- IrTi₄Zn₃ in No. 123, on the lattice of Sc4IrZn3: DFT (r2SCAN) avg. NN distance r_NN 2.833 Å, mean distance between the titanium site and the 14 closest atoms 3.042 Å
- GaAl3Bi4 in P-4m2, on the lattice of GaAl3Sb4: sX-LDA (remark: doubtful: the gap is so narrow that the bands may be crossed or inverted) computed direct gap E_g,dir 0.070 eV
- Al₂AsSb in No. 31: DFT (PBEsol) (remark: without LO-TO splitting) highest phonon wavenumber at q = 0 (without LO–TO splitting) 352 cm⁻¹
- F₅K₂Sc in No. 123: PET-MAD-S 1.6 (machine-learned potential) mean atomic volume 18.4 A^3/atom
- AgCd₂Pt in No. 123, on the lattice of Mg2PtAg: DFT (r2SCAN) resistivity–mean free path product in the basal plane 8.909 10⁻¹⁶ Ω m², c-axis resistivity scaling figure of merit (ρ_0λ) 11.71 10⁻¹⁶ Ω m²
- CoCuAl2 in P4/mmm, on the lattice of TiCuAl2: OFR2 mean density of states in a window of roughly ±0.2 eV centred on E_F 0.527 states/eV per atom, average Fermi velocity 5.171 10⁵ m/s, spin polarisation of the electronic states near the Fermi level -26.03 %, max. atomic spin moment m_s 0.727 μB
- palladium selenate in No. 15: DFT (PBEsol) Hill-averaged shear modulus G_H 10.74 GPa, aggregate Young's modulus Y (VRH) 27.75 GPa, Hill-averaged Poisson ratio 0.292, longitudinal wave speed c_L in a polycrystal 2.893 km/s, speed of sound (shear waves, polycrystal) 1.569 km/s
- AgHfO₅P in No. 15: HISS (remark: without LO-TO splitting) highest phonon wavenumber at q = 0 (without LO–TO splitting) 1127 cm⁻¹
- Cd3Hg3S4Se2 in P3m1: N12-SX computed VBM–CBM gap 0.54 eV
- orthorhombic tridymite (silica) in No. 20, -1% uniaxial strain along [001]: MACE-MPA-0 (machine-learned potential) mean atomic volume 15.7 A^3/atom [lab value: unstrained SiO2 (C2221): volume = 15.08 Å³/atom (diffraction)]
- CsRbTe in No. 216: DFT (r2SCAN) (remark: doubtful) hole effective mass (harmonic mean over directions) 2.241 m_0
- As₂GeSTe₃ in No. 160: rev-vdW-DF2 mean atomic volume 27.2 A^3/atom